Simulation summary

According to r2SCAN meta-GGA, Fe1 Ge53 [F-43m] has an energy of formation of 0.0 eV per atom. According to r2SCAN meta-GGA, In3 Zr5 [P6_3/mcm] has an energy of formation of -0.3 eV per atom. At the r2SCAN meta-GGA level, Nd2ZnSi3 [Imm2] shows an energy of formation of -0.8 eV per atom. According to r2SCANh, ordered Sc0.25Al0.75N [Amm2] has an energy of formation of -1.6 eV per atom. At the r2SCAN+rVV10 level, CuIn2AsS2 [I-4m2] shows an energy of formation of -0.5 eV per atom. According to r2SCAN+U, spiroffite-type Co2Te3O8 has an energy of formation of -1.3 eV per atom. When it is measured, the formation enthalpy is -1514 kJ/mol (powder, 298.15 K, acid-solution calorimetry in 5 N HCl). At the r2SCAN meta-GGA level, Cu7 Fe1 S8 Se4 Sn4 [P1] shows an energy of formation of -0.4 eV per atom. At the r2SCAN meta-GGA level, Si16 V1 Zr15 [Cm] shows an energy of formation of -0.9 eV per atom. According to r2SCAN+rVV10, KAgZrS3 [Cmc21] (no spin) has an energy of formation of -1.4 eV per atom. At the r2SCAN meta-GGA level, Ho2Ir2Zn [Immm] shows an energy of formation of -0.9 eV per atom. At the r2SCANh level, Cd8 Ga1 Ge2 P16 Sn4 V1 [I-4] (NSP calculation) shows an energy of formation of -0.2 eV per atom. According to r2SCAN+rVV10, Cl5 Cs2 In1 [P4/mmm] has an energy of formation of -2.0 eV per atom. At the DFT (PBEsol) level, Ge2 Th1 [Cmmm] shows an energy of formation of -0.7 eV per atom. According to r2SCAN+rVV10, Ca2 Cd1 O6 Te1 [P2_1/c] has an energy of formation of -2.3 eV per atom. At the r2SCAN meta-GGA level, Er1 Pt1 [Pnma] shows an energy of formation of -1.4 eV per atom. When it is measured, the formation enthalpy is -237 kJ/mol (powder, direct synthesis calorimetry). At the r2SCAN meta-GGA level, BaAuO2 [C2/m] shows an energy of formation of -1.6 eV per atom. According to r2SCAN meta-GGA, Bi1 Ir1 O4 [P2_1/c] has an energy of formation of -1.0 eV per atom. According to revTPSS, Co6 Fe1 [C2/m] has an energy of formation of 0.0 eV per atom. At the r2SCAN meta-GGA level, Ce1 Pd2 Zn9 [I4_1/amd] shows an energy of formation of -0.4 eV per atom. At the r2SCAN meta-GGA level, Be1 N1 Th1 [Cmcm] shows an energy of formation of -1.2 eV per atom. According to DFT (PBEsol), C4 Sc2 Zr3 [C2/m] has an energy of formation of -0.8 eV per atom. At the r2SCAN meta-GGA level, Ag2W2O7 [P-1] shows an energy of formation of -1.7 eV per atom. At the r2SCAN meta-GGA level, Y5Sb4S [C2/m] shows an energy of formation of -1.6 eV per atom. According to r2SCAN meta-GGA, Ru2Ir2PtB5 [Imm2] has an energy of formation of -0.3 eV per atom. At the r2SCAN meta-GGA level, ThSi2-type YSi2 [I41/amd] shows an energy of formation of -0.6 eV per atom. At the r2SCAN meta-GGA level, Ag2Zn(CO3)2 [R-3] shows an energy of formation of -1.1 eV per atom. According to r2SCAN meta-GGA, Cd3 Th1 [P6_3/mmc] has an energy of formation of -0.2 eV per atom. According to HSE06 hybrid DFT, Al1 Li1 Te2 [Pna2_1] has an energy of formation of -0.9 eV per atom. At the B3LYP level, C12 Cd11 K1 N24 [C2/m] shows an energy of formation of 0.1 eV per atom. According to r2SCAN meta-GGA, Al4 In1 Li1 S8 [F-43m] has an energy of formation of -1.2 eV per atom. At the r2SCAN meta-GGA level, Ca1 O4 Y2 [Fd-3m] shows an energy of formation of -3.6 eV per atom. According to r2SCAN meta-GGA, P4 Si3 [I-42m] has an energy of formation of -0.1 eV per atom.